DFT results

BaCaMgTe3 [Cmcm] | PET-MAD-S 1.6 (machine-learned potential) | mean atomic volume: 34.7 A^3/atom
Pd3FeAg2 [P4/mmm] | HSE | mean atomic volume: 15.6 A^3/atom
In2AlBAs4 [Amm2] | GGA-PBEsol | frequency of the lowest Γ-point optical mode (negative values denote imaginary frequencies): 41.35 1/cm
Ti2PdSi2 [Immm] | r²SCAN | lattice parameter a: 3.760 Å | length of lattice vector b: 5.235 Å | cell length c: 7.579 Å | density ρ: 5.750 g/cc | ⟨dNN⟩: 2.466 Å
AcY2Tl3Te6 [C2/m] | HSE | mean atomic volume: 36.8 A^3/atom
SrH2PbO2Br2 [Cm] | MACE-MPA-0+D3(BJ) (machine-learned potential) | GH: 12.51 GPa | Young's modulus (Voigt–Reuss–Hill average): 33.13 GPa | Hill-averaged Poisson ratio: 0.324 | longitudinal wave velocity of the polycrystalline aggregate: 3.029 km s⁻¹ | vt (polycrystal): 1.544 km s⁻¹ | θD from elastic constants: 191.9 K
wurtzite CdS [P63mc], -1% uniaxial strain along [11-20] | GGA-PBEsol | mean atomic volume: 24.7 A^3/atom [lab value: unstrained CdS (P63mc): volume = 25.12 Å³/atom (diffraction)]
ZrTi2O6 [Cm], at 10 GPa | r²SCAN+D3(BJ) (remark: without LO-TO splitting) | ω_max(Γ): 853 1/cm
ScKTe2 [P-3m1], constrained to the ScAgTe2 lattice | r²SCAN | ⟨dNN⟩: 2.919 Å | ⟨dNN⟩ (K site, 6-fold coordination): 3.127 Å
YSc2GaC [P4/mmm] | r²SCAN | electronic density of states near the Fermi level (within about 0.2 eV): 0.152 states/eV per atom
W2CuGa [Pmmm] | GGA-PBEsol (remark: without LO-TO splitting) | ω_max(Γ): 242 1/cm
SrCuAgPbSSe3 [P1] | r²SCAN+D3(BJ) | calculated Eg (direct): 0.441 eV
ScPdGa [Cmcm] | OFR2 (remark: doubtful: it includes the strain energy of another functional's geometry) | formation energy per atom: -0.80 eV/atom
Co9Ni2Ir [P-62m] | r²SCAN | mean atomic volume: 11.0 A^3/atom
Ca4CoCuAg2N2 [I4/mmm], on the lattice of Sr4CoCuAg2N2 | vdW-DF-cx | calculated energy band gap: 0.00 eV
platinum digermanide (PtGe2) [Pnnm] | HSE (remark: without LO-TO splitting) | ω_max(Γ): 259 1/cm
SnB2TiO6 [R-3], +0.8% equibiaxial strain in (11-20) | MACE-MPA-0 (machine-learned potential) | total energy per atom referenced to zero strain: 0.904 meV per atom | ⟨σ∥⟩ (tension positive): 1.568 GPa
Zr3Ti2NbN6 [P3m1] | MACE-MPA-0 (machine-learned potential) | mean atomic volume: 11.1 A^3/atom
Pd3Pt5Ag [Imm2] | GGA-PBEsol | longitudinal wave velocity of the polycrystalline aggregate: 4.405 km s⁻¹ | vt (polycrystal): 2.047 km s⁻¹ | θD from elastic constants: 278.4 K
SrMg2PAs [P3m1], constrained to the CaMg2PAs lattice | GW (G₀W₀@HSE06) | calculated energy band gap: 2.20 eV
DyRu2P2 [I4/mmm] | GGA-PBEsol | frequency of the lowest Γ-point optical mode (negative values denote imaginary frequencies): 115.6 1/cm
TaHfWMo [F-43m] | r²SCAN | bulk modulus B0: 212 GPa
cubic cesium sodium iron chloride, under +1.5% shear between [001] and [110] | r²SCAN (remark: without LO-TO splitting) | ω_max(Γ): 287 1/cm [lab value: unstrained Cs2NaFeCl6 (Fm-3m): highest zone-centre phonon = 299.7 cm⁻¹ (single crystal, 110 K, polarised Raman scattering)]
SnTiO3 [P2_1/m], +1.2% equibiaxial strain in (010) | r²SCAN+rVV10 | lattice parameter a: 6.225 Å | length of lattice vector b: 3.638 Å | cell length c: 6.781 Å | density ρ: 4.983 g/cc | ⟨dNN⟩: 1.888 Å | min. Sn–1NN distance: 2.103 Å
hexagonal niobium diboride | GGA-PBEsol | intrinsic resistivity at 300 K: 8.5 μΩ cm [lab value: resistivity = 32 μΩ cm (AlB2 type, 298 K)]
AuPd2Sn [P4/mmm], constrained to the AuAg2Sn lattice | r²SCAN | ρ0λ within the basal plane: 14.88 10⁻¹⁶ Ω m² | ρ0 × λ (∥ c): 9.028 10⁻¹⁶ Ω m²
Hg2GeSiAs4 [I-4], +2% [001] uniaxial strain | r²SCAN | frequency of the lowest Γ-point optical mode (negative values denote imaginary frequencies): 27.04 1/cm
ZnAl2TiO6 [R3] | GGA-PBEsol | mean high-frequency relative permittivity: 4.632 | orientationally averaged refractive index in the long-wavelength limit: 2.152 | double refraction (ne − no): -0.098
BaO [F-43m] | PET-OMAD-S (machine-learned potential) | mean atomic volume: 25.7 A^3/atom
Ba2AuN [R3m] | GGA-PBEsol | formation energy per atom: -0.55 eV/atom
Zr4TeSe7 [P3m1] | r²SCAN+rVV10 (remark: doubtful: it includes the strain energy of another functional's geometry) | formation energy per atom: -1.50 eV/atom
SrCaPb2TeSe3 [Pm] | r²SCAN-L | formation energy per atom: -1.35 eV/atom